DFT results

[PBE] orthorhombic Ti3SrBa2O9 (space group Cmmm, orthorhombic): calculated band gap = 1.9 eV
[r²SCAN] rhombohedral NbCu3Se3S (space group R3m, rhombohedral), biaxially strained by +2% in the (11-20) plane, cell otherwise fixed: mean distance to the nearest neighbour = 2.371 Å, shortest distance from Cu to its first shell of neighbours = 2.333 Å, longest distance from Cu to its first shell of neighbours = 2.503 Å
[PBE] CsCl-type AlCo, -1% (001) biaxial strain: density of states within about 0.2 eV of the Fermi level = 0.427 states/eV per atom, mean Fermi velocity = 2.866 10⁵ m/s, energy relative to the unstrained cell = 2.444 meV/atom, mean in-plane stress, positive in tension = -3.062 GPa
[PET-OMat-S (machine-learned potential)] tetragonal HfGeO4 (space group I-4m2, tetragonal): shear modulus (Hill average) = 57.78 GPa, Young's modulus (Hill average) = 156.1 GPa, elastic constant C11 = 299.9 GPa, elastic constant C12 = 101.8 GPa, elastic constant C13 = 131.8 GPa, elastic constant C33 = 236.9 GPa
[PBEsol+D3(BJ)] In2SeS (space group P-3m1): volume = 26 Å³/atom
[PBEsol] trigonal NbTaN2 (space group P3m1, trigonal): lattice constant a = 3.139 Å, lattice constant c = 6.017 Å, density = 9.765 g/cm³, mean distance to the nearest neighbour = 1.971 Å
[PBEsol] monoclinic Pd2GeSi (space group Cm, monoclinic): density of states within about 0.4 eV of the Fermi level = 0.257 states/eV per atom
[PBE+D3] monoclinic GeSi3O8 (space group P2/m, monoclinic) (remark: doubtful: it includes the strain energy of another functional's geometry): formation energy = -2.4 eV/atom
[optB88-vdW] BaScGa8 (space group C2/m) (remark: doubtful): density of states within about 0.2 eV of the Fermi level = 0.396 states/eV per atom
[PBE] wurtzite GaN (space group P63mc, hexagonal), biaxially strained by +3% in the (11-20) plane, cell otherwise fixed: energy relative to the unstrained cell = 23.66 meV/atom, mean in-plane stress, positive in tension = 11.30 GPa
[PBEsol] cubic CsH (space group Pm-3m, cubic) (remark: without LO-TO splitting): highest zone-center phonon = 364 cm-1
[PBE+D3] CsICl2 (space group R-3m), +1.5% shear strain between [0001] and [1-100] (remark: without LO-TO splitting): highest zone-center phonon = 248 cm-1
[LDA] PdNi3 (space group Pmmm): density of states within about 0.2 eV of the Fermi level = 1.766 states/eV per atom, mean Fermi velocity = 2.088 10⁵ m/s, spin polarisation near the Fermi level = -80.77 %, largest spin moment on one atom = 0.758 μB
[PBEsol] Fe3GaC (space group Pm-3m), spins alternating (111) planes: density of states within about 0.4 eV of the Fermi level = 0.962 states/eV per atom, largest spin moment on one atom = 1.541 μB
[CHGNet 0.3.0 (machine-learned potential)] MoSe2, sheet, -0.5% biaxial strain in its plane: energy relative to the unstrained cell = 0.699 meV/atom, mean in-plane stress, positive in tension = -0.748 N/m
[PBE] rhombohedral VAu3Se3S (space group R3m, rhombohedral) (remark: without LO-TO splitting): highest zone-center phonon = 356 cm-1
[PET-OMat-S (machine-learned potential)] rhombohedral AlTlPAs (space group R3m, rhombohedral): formation energy = -0.1 eV/atom
[r²SCAN] orthorhombic SnRbCsFI5 (space group Imm2, orthorhombic): volume = 44 Å³/atom
[PBEsol] Pb2ZrNbO6 (space group P4/mmm), +2.4% uniaxial strain along [100], other dimensions held: calculated band gap = 0.0 eV
[PBEsol] trigonal SnPdAg2 (space group P3m1, trigonal), under an applied pressure of 8 GPa: volume = 17 Å³/atom
[PBE] rhombohedral SnSi4C5 (space group R3m, rhombohedral), -0.5% (0001) biaxial strain: volume = 12 Å³/atom
[PBE+D3(BJ)] orthorhombic VOF3 (space group Pnc2, orthorhombic), +1.5% (100) biaxial strain: volume = 14 Å³/atom [measured: unstrained VOF3 (P21/c): volume = 13.02 Å³/atom (183 K, diffraction)]
[LDA] trigonal Ge3Si (space group P3m1, trigonal): calculated band gap = 0.4 eV
[MACE-MPA-0 (machine-learned potential)] tetragonal Ta2SrLi2Se7 (space group I4/mmm, tetragonal): formation energy = -0.9 eV/atom